{"compound": "orthorhombic Cd3STe2", "space_group": "Imm2", "system": "(001) biaxial strain, ε = -1%", "method": "WC", "volume per atom [Å^3/atom]": 30.2}
{"compound": "orthorhombic ordered PtGe1.5Si0.5", "space_group": "Aem2", "method": "MS-B86bl", "remark": "doubtful: it includes the strain energy of another functional's geometry", "formation enthalpy [eV per atom]": -0.36}
{"compound": "monoclinic CoAgNi6", "space_group": "P2/m", "method": "r2SCAN meta-GGA", "near-Fermi-level density of states (DOS, window half-width ≈ 0.2 eV) [states/eV per atom]": 1.078, "spin polarization P close to the Fermi level [%]": -72.44, "maximum local spin moment [Bohr magnetons]": 1.952}
{"compound": "trigonal TlCdCrBr6", "space_group": "P312", "system": "same cell size and shape as TlCdCrCl6", "method": "HSE06 hybrid DFT", "total magnetic moment per atom [μB/atom]": 0.33}
{"compound": "Rb3AgH4", "space_group": "Imm2", "method": "r2SCAN meta-GGA", "average electron effective mass [m₀]": 0.81}
{"compound": "monoclinic MoMnCl5", "space_group": "C2/c", "method": "HSE06 hybrid DFT", "total magnetic moment per atom [μB/atom]": 0.29}
{"compound": "HfCo6Ge6", "space_group": "P6/mmm", "system": "+1.6% biaxial strain in the (10-10) plane", "method": "r2SCAN meta-GGA", "volume per atom [Å^3/atom]": 13.1}
{"compound": "trigonal CoMn", "space_group": "P3m1", "method": "optB88-vdW", "total magnetic moment per atom [μB/atom]": 0.48}
{"compound": "CI5NS2", "space_group": "P-1", "method": "rev-vdW-DF2", "average electron effective mass [m₀]": 1.34}
{"compound": "CaCuOTe", "space_group": "P4/nmm", "method": "DFT-LDA", "remark": "doubtful", "near-Fermi-level density of states (DOS, window half-width ≈ 0.2 eV) [states/eV per atom]": 0.749}
{"compound": "orthorhombic PuGe", "space_group": "Pnma", "method": "DFT (PBEsol)", "longest Pu–X distance (X = first-shell neighbor) [angstrom]": 3.376}
{"compound": "hexagonal K2AgAuS2", "space_group": "P-6m2", "system": "P-6m2 ordering, 0% unlike pairs", "method": "r2SCAN meta-GGA", "volume per atom [Å^3/atom]": 24.8}
{"compound": "orthorhombic TaW3", "space_group": "Immm", "system": "(100) biaxial strain, ε = +3%", "method": "r2SCAN meta-GGA", "near-Fermi-level density of states (DOS, window half-width ≈ 0.2 eV) [states/eV per atom]": 0.393, "mean Fermi velocity ⟨vF⟩ [10⁵ m/s]": 7.187, "strain energy [meV atom⁻¹]": 46.11, "half-trace of the in-plane stress tensor (compression negative) [GPa]": 14.37}
{"compound": "Ir2Tl5", "space_group": "C2/c", "method": "DFT (PBEsol)", "lowest zone-center optical phonon frequency (negative if imaginary) [cm-1]": 28.30}
{"compound": "β-copper(I) gallium oxide", "system": "uniaxial [001] strain of -2.4%", "method": "HSE06 hybrid DFT", "calculated energy gap [eV]": 1.34, "experiment": "CuGaO2 (Pna21): optical gap = 1.47 eV (at an unstated temperature, by diffuse reflectance, on a powder)"}
{"compound": "monoclinic Pb5Si4C3", "space_group": "Pm", "system": "under an applied pressure of 0.5 GPa", "method": "HSE06 hybrid DFT", "calculated energy gap [eV]": 0.00}